SrPdGa in P-62m, hexagonal was studied in GGA-PBEsol, where its volume per atom equals 21.5 Å^3/atom. TiWCu in P4/nmm, tetragonal was studied in r²SCAN, where its a equals 3.145 angstrom, its length of lattice vector c equals 8.841 angstrom, its mass density equals 11.21 g/cc, its nearest-neighbor distance averaged over all atoms equals 2.632 angstrom and its shortest interatomic distance d_min equals 2.561 angstrom. Within N12-SX, niobium incorporated on the tungsten sublattice in a sheet of Ag2WSe4 (on 1 of 4 sublattice sites) (remark: doubtful) is found to have a total spin moment ms of the cell of 1 Bohr magnetons. Ga substituting for Au in In2Au2Sn in P-3m1 (1 in 12) was studied in MS-B86bl, where its density of electronic states g(E) within roughly 0.4 eV on either side of the Fermi level equals 0.411 states/eV per atom. the HfMn6Sn6 (10-11) surface in P6/mmm, hexagonal (d_slab = 8.2 Å) was studied in PET-OMat-S (machine-learned potential), where its specific surface energy equals 1.01 J/m2. the Fr5HF4 (001) surface in I4/m, tetragonal (d_slab = 9.2 Å) was studied in HISS, where its calculated Eg equals 3.55 eV. Within HSE, YNi2Zn3 in P6/mmm, hexagonal is found to have a density of electronic states g(E) within roughly 0.4 eV on either side of the Fermi level of 0.447 states/eV per atom. Within r²SCAN, a neutral Ge vacancy (site 1 of 3) in Sn2Ge3 in C2/m (30-atom cell) is found to have a density of electronic states g(E) within roughly 0.4 eV on either side of the Fermi level of 0.205 states/eV per atom. the Nb4Ir5Zn (110) surface in P4/mmm, tetragonal (d_slab = 8.1 Å) was studied in r2SCAN+SOC, where its density of electronic states g(E) within roughly 0.2 eV on either side of the Fermi level equals 0.841 states/eV per atom. CsAgSe4 in P2_12_12_1, orthorhombic was studied in GGA-PBEsol, where its a equals 5.711 angstrom, its unit cell dimension b equals 8.910 angstrom, its length of lattice vector c equals 13.90 angstrom, its mass density equals 5.228 g/cc, its nearest-neighbor distance averaged over all atoms equals 2.618 angstrom and its shortest interatomic distance d_min equals 2.385 angstrom. Measurements on it find a = 5.855, b = 9.09, c = 13.885 Å (on the paper's own axes). Ru7Co in P-6m2, hexagonal was studied in r²SCAN, where its density of electronic states g(E) within roughly 0.4 eV on either side of the Fermi level equals 0.853 states/eV per atom, its spin polarisation near the Fermi level equals -5.17 % and its maximum local spin moment equals 1.784 Bohr magnetons. Within PET-OMat-S (machine-learned potential), BaRhCu2 in R3m is found to have a ΔEf of -0.09 eV per atom. Within HSE, the orthorhombic AgAlO2 (100) surface (d_slab = 10.7 Å) is found to have an EA of 4.08 eV. Within PBEsol+DMFT, hafnium incorporated on the titanium sublattice in TiNi4Cu in F-43m, cubic (on 1 of 4 sublattice sites) is found to have a largest local d moment surviving at long times in the paramagnet of 0.097 Bohr magnetons and a largest instantaneous d-shell magnetic moment of 1.628 Bohr magnetons. the Tc2P3 (100) surface in C2/m, monoclinic (d_slab = 10.2 Å) was studied in r2SCAN+SOC, where its vacuum work function equals 5.21 eV. Within HSEsol+SOC, the LaTa2Ru3 (110) surface in P4/mmm, tetragonal (d_slab = 8.9 Å) is found to have a density of electronic states g(E) within roughly 0.2 eV on either side of the Fermi level of 0.707 states/eV per atom. the NpH2 (111) surface in Fm-3m, cubic (d_slab = 8.9 Å) was studied in PBEsol+SOC (remark: not the ground state; doubtful: differences from other cells or methods may come from unequal k-meshes, smearings or other settings), where its density of electronic states g(E) within roughly 0.2 eV on either side of the Fermi level equals 1.426 states/eV per atom, its maximum local spin moment equals 3.474 Bohr magnetons and its largest magnitude of the atomic orbital moment μL equals 2.919 Bohr magnetons. the double perovskite Ca2AlTaO6 (010) surface (d_slab = 5.4 Å) was studied in r2SCAN+rVV10, where its specific surface energy equals 1.57 J/m2. the Ta5Ru (110) surface in P4/mmm, tetragonal (d_slab = 6.8 Å) was studied in MS-PBEl (remark: doubtful: it includes the strain energy of another functional's geometry), where its specific surface energy equals 2.76 J/m2. the Zr2PdAl2 (100) surface in P4/mbm, tetragonal (d_slab = 19.4 Å) was studied in HSE, where its vacuum work function equals 3.44 eV. Mn2Fe3Ni7 in F222, orthorhombic was studied in r²SCAN, where its ΔEf equals -0.09 eV per atom. A neutral sulfur-on-selenium antisite defect (site 2 of 5) in a sheet of NbMo2SSe5 (supercell size: 27 atoms) was studied in HSE, where its density of electronic states g(E) within roughly 0.4 eV on either side of the Fermi level equals 0.233 states/eV per atom. Mg2MnGaN4 in Pmn2_1, orthorhombic was studied in WC, where its net magnetization equals 0.25 Bohr magnetons per atom. ordered Mg0.25Cd0.75S0.75Se0.25 in P1, triclinic was studied in GGA-PBEsol, where its calculated largest eigenvalue gap in the neighborhood of the Fermi level equals 1.182 eV and its calculated energy separation between the highest filled and lowest empty states equals 1.182 eV.